compound  space group  system  functional  remark  result  measured
tetragonal KLi2F3  I4/mmm, #139  -  r2SCAN+D3(BJ)  -  directionally averaged hole effective mass (harmonic mean) 2.094 m0  -
tetragonal TaP (tantalum phosphide)  I4_1md, #109  -3.6% [001] uniaxial strain, lateral dimensions fixed  DFT (r2SCAN)  without LO-TO splitting  top zone-centre optical mode 431 1/cm  unstrained TaP (I41md): highest zone-centre phonon 411 cm⁻¹ (single crystal, Raman at room temperature)
delafossite YCuO2  R-3m  -  r2SCAN+D3(BJ)-ATM  -  calculated E_gap 2.9 eV  YCuO2 (phase not stated): optical gap 3.5 eV
cubic AgYScAl  F-43m, #216  -  DFT (PBEsol)  -  Debye temperature (elastic) 290.2 K  -
trigonal TaNb2N3  P31m, #157  in the unit cell of TaW2N3  hybrid DFT (HSE06)  -  calculated E_gap 0.0 eV  -
rhombohedral HgZn4Se3Te2  R3m, #160  -  HISS  -  calculated E_gap 0.7 eV  -
orthorhombic ZrPtZn  Cmcm, #63  -  hybrid DFT (HSE06)  -  DOS near EF (about ±0.2 eV) 0.306 states/eV per atom; GH 49.13 GPa; aggregate Young's modulus Y (VRH) 133.7 GPa; isotropic Poisson ratio (VRH) 0.361; isotropic aggregate VP 4.494 km/s; polycrystalline shear wave velocity 2.097 km/s  -
monoclinic RbKSb2S4  C2, #5  -  hybrid DFT (HSE06)  -  calculated E_gap 2.5 eV  -
tetragonal Ru3RhSn8  P422, #89  -  hybrid DFT (HSE06)  -  atomic volume 19 A^3/atom  -
cubic Ba2AgAs  Fm-3m, #225  -  PET-MAD-S 1.6 (machine-learned potential)  -  incompressibility 35 GPa  -
monoclinic Cd3Hg2Se3Te2  Cm, #8  -  DFT (r2SCAN)  -  highest zone-center phonon frequency of the computed cell 183.8 1/cm  -
cubic HfNbF6  Fm-3m, #225  -  DFT (LDA)  doubtful: a missing or small moment may come from starting with too little spin, or none  formation energy -3.2 eV atom⁻¹  -
orthorhombic La2Pd2ZnHgGa4  C222, #21  -  BEEF-vdW  doubtful: the cell and its end members may not have kept one structure  mixing energy relative to LaPdZnGa2 and LaPdHgGa2 in the I-4m2 structure -5.355 meV atom⁻¹  -
La6LuScO2  Fm-3m  -1% biaxial strain in the (001) plane  hybrid DFT (HSE06)  without LO-TO splitting  top zone-centre optical mode 311 1/cm  -
SrTiO3  R-3c  -  DD-RSH-CAM  -  calculated Eg (direct) 4.257 eV  SrTiO3 (cubic perovskite, Pm-3m): smallest direct gap 3.75 eV
Mg2C3  C2/m  -  DFT (PBEsol)  -  average distance between each C atom and its closest neighbour 1.328 angstrom  -